Calculated properties

compound, symmetry, functional, calculated smallest direct gap [eV], lab value
cuprous oxide, "Pn3̄m, cubic", GW (G0W0 from LDA), 1.384, band gap 2.17 eV (cuprite)